DFT results

tetragonal NbTaC₂ (P4/mmm, #123) by PBEsol => volume 11 Å³/atom
monoclinic Ga₃AlN₂As₂ (Cm, #8) by PET-MAD-S 1.6 (machine-learned potential) => volume 16 Å³/atom
rhombohedral Li₂Ni₃SbO₈ (R3̄m, #166), (0001)-plane biaxial strain: +3% by PBEsol => volume 10 Å³/atom
NiAs-type MoN (P63/mmc), -1.5% uniaxial strain along [1-100] by MACE-MPA-0 (machine-learned potential) => volume 10 Å³/atom; vs experiment: unstrained MoN (P63mc): volume = 10.01 Å³/atom (diffraction)
tetragonal CoMoSi₂ (P4/mmm, #123) by r2SCAN => volume 12 Å³/atom
stishovite (SiO2) (P42/mnm) by PET-OMat-S (machine-learned potential) => volume 8 Å³/atom; vs experiment: volume = 7.76 Å³/atom (diffraction)
trigonal InAl₃N₄ (P3m1, #156), (0001)-plane biaxial strain: +2% by PBEsol => volume 12 Å³/atom
LiCo6P4 (P-6m2) by r2SCAN => volume 11 Å³/atom
orthorhombic B₄Al₂P₅As (Pmm2, #25) by r2SCAN => volume 15 Å³/atom
hexagonal Pt₂SbAs (P6̄m2, #187), (0001)-plane biaxial strain: +2% by SevenNet-0 (machine-learned potential) => volume 20 Å³/atom
purple plague (AuAl2) (Fm-3m) by PBE => volume 19 Å³/atom; vs experiment: volume = 18.00 Å³/atom (diffraction)
β-Si₃N₄ (P6₃/m, #176), (0001)-plane biaxial strain: -1.6% by PBEsol => volume 10 Å³/atom; vs experiment: unstrained Si3N4 (P63/m): volume = 10.39 Å³/atom (150 K, diffraction)
hexagonal CoSe (P6₃/mmc, #194) by SevenNet-0 (machine-learned potential) => volume 15 Å³/atom; vs experiment: volume = 15.12 Å³/atom (diffraction)
Cd2PI (R3m) by PBE+D3 => volume 31 Å³/atom
rhombohedral PbSiAs₂ (R3m, #160), external pressure of 3 GPa by PET-MAD-S 1.6+D3(BJ) (machine-learned potential) => volume 27 Å³/atom
WMoO5 (Amm2), -0.5% biaxial strain in the (100) plane by MACE-MPA-0 (machine-learned potential) => volume 14 Å³/atom
rhombohedral YAlSe₃ (R32, #155), (0001)-plane biaxial strain: -2% by MACE-MPA-0 (machine-learned potential) => volume 24 Å³/atom
orthorhombic Sr₂HfTiO₆ (Amm2, #38) by SevenNet-l3i5 (machine-learned potential) => volume 13 Å³/atom
tetragonal BaHfAg₂Sb₄ (P4mm, #99) by LDA => volume 25 Å³/atom
SnO (Fm-3m) by PW91 => volume 17 Å³/atom; vs experiment: SnO (P4/nmm): volume = 17.46 Å³/atom (diffraction)
zinc-blende GaAs (F-43m) by GFN1-xTB (tight binding) => volume 24 Å³/atom; vs experiment: volume = 22.59 Å³/atom (diffraction)
marcasite FeS₂, (001)-plane biaxial strain: -1.5% by LDA => volume 12 Å³/atom; vs experiment: unstrained FeS2 (Pnnm): volume = 13.61 Å³/atom (diffraction)
Cu3CoNi2P3 (Amm2) by PBE => volume 12 Å³/atom
hexagonal CdS (P6₃mc, #186) by rSCAN => volume 25 Å³/atom; vs experiment: CdS (F-43m): volume = 24.81 Å³/atom (diffraction)